{"formula": "C4S6", "sg": "P21/c", "xc": "r²SCAN+D4", "remark": "doubtful", "harmonic average of the effective mass of holes over crystal directions [m0]": 2.306}
{"formula": "CsMnFeO6", "sg": "P-31m", "xc": "PET-OMat-S (machine-learned potential)", "remark": "not the ground state", "wavenumber of the lowest-lying optical phonon at the Brillouin zone centre (negative if imaginary) [cm^-1]": 32.78}
{"formula": "Sc2Co3Sn2", "sg": "R3m", "xc": "PBEsol", "ρ_calc [g/cc]": 7.489, "average nearest-neighbor distance [angstrom]": 2.607, "unit cell dimension a [angstrom]": 4.305, "unit-cell edge length c [angstrom]": 20.89, "mean distance between the Sc site and its first-shell neighbors [angstrom]": 2.767}
{"formula": "calcium ferrite-type CaAl2O4", "case": "pressure: 12 GPa", "xc": "r²SCAN", "mean atomic volume [Å³ per atom]": 8.9, "measured": "CaAl2O4 (P21/c) at ambient pressure: volume 12.73 Å³/atom (diffraction)"}
{"formula": "CsCoO2", "sg": "Fd-3m", "xc": "MACE-MPA-0 (machine-learned potential)", "mean atomic volume [Å³ per atom]": 19.6}
{"formula": "TaRhCo2", "sg": "P4/mmm", "case": "(100) in-plane biaxial strain of -1%", "xc": "r²SCAN", "unit-cell edge length c [angstrom]": 3.635, "ρ_calc [g/cc]": 13.29, "average nearest-neighbor distance [angstrom]": 2.587, "d_min(Co–first shell) [angstrom]": 2.587, "distance from Co to its farthest first-shell neighbor [angstrom]": 2.628, "strain perpendicular to the (100) plane [%]": 0.935}
{"formula": "RbLiCuAs", "sg": "P2_1/m", "xc": "PBEsol", "harmonic average of the effective mass of holes over crystal directions [m0]": 0.268}
{"formula": "tetrapalladium sulfide", "sg": "P-42_1c", "xc": "HISS", "theoretical electronic band gap [eV]": 0.00}
{"formula": "C7H7BrN2S", "sg": "P-1", "case": "pressure: 2 GPa", "xc": "HSE06+D3", "mean atomic volume [Å³ per atom]": 10.6, "measured": "C7H7BrN2S (P-1) at ambient pressure: volume 11.90 Å³/atom (100 K, diffraction)"}
{"formula": "BaSrRhH5", "sg": "Imm2", "case": "uniaxially strained by +2.4% along [100]", "xc": "PBEsol", "effective mass of electrons [m0]": 0.69}
{"formula": "PbMn2Cl6", "sg": "P-31m", "xc": "TASK", "net magnetization [μB/atom]": 1.11}
{"formula": "niobium monosulfide", "sg": "P-6m2", "case": "uniaxially strained by -0.75% along [1-100]", "xc": "rev-vdW-DF2", "DOS within ~0.2 eV of EF [states/eV per atom]": 0.626, "average band velocity magnitude at EF [10⁵ m/s]": 5.589, "energy difference ΔE with respect to the unstrained lattice [meV/atom]": 0.641, "tension-positive uniaxial stress [GPa]": -1.693}
{"formula": "ordered In0.5Ga0.25Al0.25P", "sg": "R3m", "case": "(0001) in-plane biaxial strain of -0.8%", "xc": "PBEsol", "harmonic average of the effective mass of holes over crystal directions [m0]": 0.218, "energy difference ΔE with respect to the unstrained lattice [meV/atom]": 1.505, "half-trace of the in-plane stress tensor (compression negative) [GPa]": -1.283}
{"formula": "HfZr2TaSe8", "sg": "P2/m", "xc": "rev-vdW-DF2", "unit cell dimension a [angstrom]": 6.376, "lattice parameter b [angstrom]": 3.674, "unit-cell edge length c [angstrom]": 12.34, "ρ_calc [g/cc]": 6.745, "average nearest-neighbor distance [angstrom]": 2.651, "interaxial angle β in the conventional cell [deg]": 90.08}
{"formula": "ScTa2Sn4", "sg": "I4/mmm", "xc": "PET-MAD-S 1.6 (machine-learned potential)", "formation energy from the elements [eV/atom]": 0.08}
{"formula": "Li2Ti3VO8", "sg": "P4_332", "xc": "r²SCAN", "remark": "not the ground state", "net magnetization [μB/atom]": 0.21}
{"formula": "SbTeSe3", "sg": "P2_1/m", "case": "pressure: 1.5 GPa", "xc": "r²SCAN", "theoretical electronic band gap [eV]": 0.00}
{"formula": "CrHfF6", "sg": "I4/mmm", "case": "pressure: 9 GPa", "xc": "N12", "remark": "doubtful: so small a gap may close between the k-points", "theoretical electronic band gap [eV]": 0.09}
{"formula": "SrPtBr6", "sg": "R-3", "xc": "AM05", "mean atomic volume [Å³ per atom]": 29.5}
{"formula": "Y3Co7Cu2", "sg": "R-3m", "xc": "HSE06", "remark": "doubtful", "formation energy from the elements [eV/atom]": -0.25}
{"formula": "silicon tetrafluoride", "sg": "C2/c", "case": "with the lattice vectors of GeF4", "xc": "r²SCANh", "theoretical direct band gap [eV]": 10.04}
{"formula": "C16H4Cl4N4", "sg": "P-1", "xc": "rVV10", "remark": "doubtful", "harmonic average of the effective mass of holes over crystal directions [m0]": 1.194}
{"formula": "stumpflite (PtSb)", "xc": "HSE06", "C13 [GPa]": 117.2, "C33 [GPa]": 217.7, "C44 [GPa]": 22.82, "isotropic Poisson ratio (VRH)": 0.401, "polycrystalline longitudinal elastic wave velocity vl [km s⁻¹]": 3.769, "transverse elastic wave velocity in the polycrystal [km s⁻¹]": 1.531}
{"formula": "Ti2NbWCo4Al4", "sg": "Cm", "xc": "rSCAN", "DOS within ~0.4 eV of EF [states/eV per atom]": 0.635}